First-principles data

Bi1 Lu1 O3 [P3m1] by HSE06 → calculated Eg (direct) 3.003 eV
ordered MoSe1.5Te0.5 [P3m1], biaxial ε∥ = -1%, (0001) plane by PBE0@PBE → calculated Eg (direct) 2.418 eV [experiment: MoSe1.5Te0.5 (alloy, P63/mmc): optical gap = 1.42 eV (1 layer, photoluminescence peak)]
F3 Li1 Na2 [P-3m1], +2% (0001) biaxial strain, out-of-plane dimension fixed by HSE06@PBE → calculated Eg (direct) 8.520 eV
tetragonal bismuth oxychloride, pressure: 6 GPa by PBE+D3(BJ) → calculated Eg (direct) 2.967 eV [experiment: BiOCl (P4/nmm) at ambient pressure: smallest direct gap = 3.5 eV (298 K, optical absorption)]
antifluorite beryllium carbide, biaxial ε∥ = +2.4%, (110) plane by HSE06@PBE → calculated Eg (direct) 4.546 eV
Ga1 O3 Y1 [P6_3/mmc], pressure: 3 GPa by HSE06@PBE → calculated Eg (direct) 4.743 eV
Cd3 S1 Te5 Zn3 [Cm] by HSE06@PBE → calculated Eg (direct) 1.450 eV
tantalum pentoxide [Pmmn], biaxial ε∥ = -1%, (001) plane by PBEsol → calculated Eg (direct) 2.999 eV [experiment: unstrained Ta2O5 (Amm2): band gap = 4.0 eV (powder, diffuse reflectance)]
ordered SnS1.5Se0.5 [P3m1], biaxial ε∥ = -0.5%, (0001) plane by GW (G0W0@LDA) → calculated Eg (direct) 1.489 eV
boron nitride [Fmm2], biaxial ε∥ = -2.4%, (010) plane by HSE06@PBE → calculated Eg (direct) 6.094 eV [experiment: BN (hexagonal (h-BN), P63/mmc): smallest direct gap = 6.45 eV (film, doped, 300 K, photocurrent excitation spectroscopy)]
Ti2CO2 [I-4m2] by HSE06 → calculated Eg (direct) 1.797 eV
O6 Pb2 Ta1 Y1 [Pmm2] by PBE → calculated Eg (direct) 2.555 eV
ordered W0.5Mo0.5Te0.5Se1.5 [P1], -1% [001] uniaxial strain by GLLB-SC → calculated Eg (direct) 1.518 eV
wurtzite gallium arsenide [P6_3mc] by HSE06@PBE → calculated Eg (direct) 1.262 eV [experiment: GaAs (F-43m): band gap = 1.4 eV (300 K)]
ordered ZnSn0.5Si0.25Ge0.25N2 [P1] by PBE → calculated Eg (direct) 1.130 eV
B20 iron monosilicide by HSE06 (remark: doubtful: the step to a band edge, which was taken from another method's bands, may not hold here) → calculated Eg (direct) 1.468 eV [experiment: smallest direct gap = 0.07 eV (cubic FeSi (B20), single crystal, 7 K, spectroscopic ellipsometry)]